Calculated properties

Ti6O [P-31m] was studied in phonons alone in r2SCAN, at 300 K, where its electronic mean free path ℓ at room temperature from r²SCAN, with any spin–orbit coupling correction included equals 3.0 nm and its phonon-limited electrical resistivity at room temperature (r2SCAN, including any spin-orbit correction) equals 66.87 micro-ohm cm.
Ba3Nb4O12 [Im-3m] (temperature: 300) was studied in Boltzmann equation in PET-OMat, on a structure that the potential relaxed and DFT didn't (remark: without scattering by electrons or spins; metallic, and in good metals electrons carry most of the heat; the lattice part leaves out scattering by electrons, so may be too high), where its mean lattice thermal conductivity κ_L at room temperature (BTE, machine learning potential) equals 8.17 W/mK, its maximum directional lattice thermal conductivity κ_lat at room temperature (BTE with MLIP force constants) equals 8.17 W/mK, its lowest directional lattice thermal conductivity at room temperature from the Boltzmann transport equation with a machine-learning interatomic potential equals 8.17 W/mK, its κ_L,max/κ_L,min at room temperature (MLIP, BTE) equals 1.00, its mean phonon thermal conductivity κ_ph at room temperature for isotopically pure material (Boltzmann transport, machine-learned force field) equals 8.20 W/mK and its a-axis lattice thermal conductivity at room temperature (BTE, machine-learned potential) equals 8.17 W/mK.
CsSn6Te8 [C2/m] was studied in r2SCAN+rVV10, where its formation energy per atom equals -0.38 eV/atom.
Within r²SCAN, ScBC [P6_3/mmc] is found to have a calculated energy band gap of 0.00 eV.
Within r²SCAN, an In3GaP4(102) slab [I-42m] is found to have a surface formation energy of 0.75 J/m².
Within ensemble Monte Carlo (on r2SCAN's valleys corrected by HSE06, with an input set by hand), CdAs2 [I4_122] (bands: hse06, direction: fastest, kelvin: 300, field: 100, length: 50, height: 0.31) (remark: with an input chosen by hand) is found to have an electron mobility parallel to the electric field (Monte Carlo) of 750 cm²/Vs.
L21 Ir2MnGa was studied in Meep, on r2SCAN, where its dense-line contrast of the mask equals 94.0 % and its two-pitch best-focus delta of the mask equals 7.4 nm.
Sc3GaO6 [R-3] was studied in HSE, where its average volume per atom equals 11.3 Å^3/atom.
Within DD-r2SCANH with spin-orbit coupling, B1 CaPo is found to have a calculated energy band gap of 1.70 eV.
Mo3Se3Br [R-3] (temperature: 300) was studied in Boltzmann equation in PET-OMat, on a structure that the potential relaxed and DFT didn't (remark: without scattering by electrons or spins; metallic, and in good metals electrons carry most of the heat; the lattice part leaves out scattering by electrons, so may be too high), where its lattice thermal conductivity along the b axis at room temperature from the Boltzmann transport equation with a machine-learning potential equals 3.60 W/mK and its MLIP-based BTE lattice thermal conductivity along c at room temperature equals 4.00 W/mK.
Within revTPSS, L11 NiCu [R-3m] (remark: the magnetic order is undecided) is found to have a total magnetic moment per atom of 0.00 Bohr magnetons per atom.
Within r2SCAN+rVV10, Pr4GaGe3 [Pmm2] is found to have a density of 6.85 g/cc, an energy relative to competing phases of 18 meV per atom and an electronic density of states at the Fermi level N(E_F) of 0.47 per eV per atom.
Within r2SCAN+U, BiMn2O6 [P-31m] (remark: without scattering by spins) is found to have a lattice thermal conductivity along the a axis at room temperature from the Boltzmann transport equation with r2SCAN+U of 9.27 W/mK, a lattice thermal conductivity along the b axis at room temperature (BTE, r2SCAN+U) of 9.27 W/mK, a κ_ph ∥ c (300 K, BTE, r2SCAN with Hubbard U) of 5.65 W/mK, a largest eigenvalue of κ_lat (r2SCAN+U, phonon BTE, T = 300 K) of 9.27 W/mK and an average κ_L at room temperature without isotope scattering (r2SCAN+U, phonon BTE) of 8.08 W/mK.
Within r²SCAN, Ba5In6O14 [Cmc2_1] is found to have a modulus of elasticity in shear of 15 GPa and a Young's modulus of 43 GPa.
a Ni2Bi3(0001) slab [P6_3/mmc] (spin-restricted) was studied in r²SCAN, where its surface formation energy equals 0.25 J/m².
Within HSE, Rb2AgScBr6 [Fm-3m] is found to have a highest zone-centre vibrational wavenumber from HSE06, excluding the LO shift of 232 1/cm.
Within r²SCAN, Hf3P [P4_2/n] is found to have a bulk modulus K of 146 GPa.
Within optB86b-vdW, AlS [P6_3/mmc] is found to have a total magnetic moment per atom of 0.00 Bohr magnetons per atom.
HfMo2O8 [P-3m1] was studied in G0W0 from r2SCAN (with r2SCAN's spin-orbit coupling added), where its calculated G0W0+SOC direct band gap equals 5.59 eV and its calculated difference between the direct and fundamental band gaps (G0W0+SOC) equals 0.06 eV.
Ti2SiC [P63/mmc] was studied in r²SCAN, where its formation energy per atom equals -0.86 eV/atom.
BiSc3Te2 [P6_3/mmc] was studied in r²SCAN, where its total magnetic moment per atom equals 0.00 Bohr magnetons per atom.
Within r²SCAN, MnPd4Au4 [I4/mmm] is found to have an average volume per atom of 16.0 Å^3/atom.
Within r²SCAN, W2Mo3Si3 [Ibam] is found to have a bulk modulus K of 270 GPa.
Within HSE, Cs3Bi7Se12 [Cm] is found to have a calculated E_g (direct) of 1.14 eV.
CuGa3P2Se2 [P-4m2] was studied in MPB, on r2SCAN with the gap of HSE06, where its min. pitch of two adjacent waveguides operating at 1550 nm equals 1265 nm.
Within Boltzmann equation in r2SCAN, ZnBe2Se3 [Cc] is found to have a lattice thermal conductivity anisotropy ratio κ_max/κ_min at room temperature (BTE, r2SCAN) of 1.16, a lowest principal lattice thermal conductivity at room temperature from the phonon Boltzmann equation with r2SCAN force constants of 17.50 W/mK, a mean fractional phonon linewidth ⟨Γ/ω⟩ at room temperature from r²SCAN of 0.6 % and an average lattice thermal conductivity at room temperature from the Boltzmann transport equation with r2SCAN of 19.24 W/mK.
Y2MgAg3 [P-3m1] was studied in r²SCAN, where its density equals 6.58 g/cc, its energy relative to competing phases equals 13 meV per atom, its cohesive energy equals 3.38 eV/atom and its electronic density of states at the Fermi level N(E_F) equals 0.62 per eV per atom.
Within r2SCAN, from the optical spectrum, La3AlO [Pm-3m] is found to have a Drude plasma frequency of 3.85 eV.
La2CdGe3 [Pnma] was studied in GGA-PBEsol, where its calculated energy band gap equals 0.00 eV.
ilmenite NaBiO3 was studied in r²SCAN, where its average volume per atom equals 14.3 Å^3/atom. Experiment gives it a volume of 14.31 Å³/atom (diffraction).
The (100) surface of GaAlN2 [Pna21] was studied in r2SCAN+rVV10, where its surface formation energy equals 2.35 J/m².
Mg2Ga2Te5 [P-3m1] was studied in r2SCAN+rVV10, where its average volume per atom equals 29.7 Å^3/atom.